wurtzite AlSb (P63mc), +1% biaxial strain in the (11-20) plane, other dimensions held by DFT-PBE -> CBM effective mass 0.15 m₀; vs experimental value: unstrained AlSb (F-43m): electron mass = 0.3 m_e (mean value)
Hg3SSeTe (P3m1) by PET-OMat-S+D3(BJ) (machine-learned potential) -> single-crystal elastic constant C44 10.19 GPa, Voigt-Reuss-Hill Poisson ratio ν_VRH 0.375, longitudinal wave velocity of the polycrystalline aggregate 2.824 km/s, v_t (polycrystal) 1.262 km/s, elastic-constant Debye temperature T_D 136.2 K
GeSi2N4 (Pm), -2.4% biaxial strain in the (100) plane, other dimensions held by GFN1-xTB (tight binding) -> calculated direct band gap 4.641 eV
Al3As3Mn6Zr (P-6m2) by SCAN (remark: doubtful: it includes the strain energy of another functional's geometry) -> E_form -0.40 eV/atom
ordered Ge0.5Si0.5O2 (Pmn21) by MACE-MPA-0 (machine-learned potential) -> atomic volume 8.9 Å³ per atom
CoNiSi6V (I4mm) by SevenNet-l3i5 (machine-learned potential) -> single-crystal elastic constant C44 70.31 GPa, Voigt-Reuss-Hill Poisson ratio ν_VRH 0.397
In2O3 (P3121), +0.5% biaxial strain in the (11-20) plane by DFT-r2SCAN -> atomic volume 12.3 Å³ per atom; vs experimental value: unstrained In2O3 (R-3c): volume = 12.61 Å³/atom (diffraction)
B2In2P3Sb (Cmm2) by DFT-PBEsol -> E_form 0.15 eV/atom
polar orthorhombic O2Zr, -3% uniaxial strain along [010] by PET-MAD-S 1.6 (machine-learned potential) -> atomic volume 11.2 Å³ per atom; vs experimental value: unstrained O2Zr (Pca21): volume = 11.28 Å³/atom (diffraction)
YInN2 (Cmmm) by DFT-PBE -> calculated direct band gap 1.030 eV
FeNi3Si2 (P-3m1) by DFT-PBE -> electronic DOS in a window of about ±0.2 eV centered on the Fermi energy 0.573 states/eV per atom, spin polarization ratio near the Fermi energy -5.12 %, maximum site-projected spin moment 1.019 μB
ZrTi3Si8 (C222), +1.5% biaxial strain in the (001) plane by PET-OMAD-S (machine-learned potential) -> energy relative to the unstrained structure 6.594 meV per atom, ⟨σ_∥⟩ (tension positive) 4.716 GPa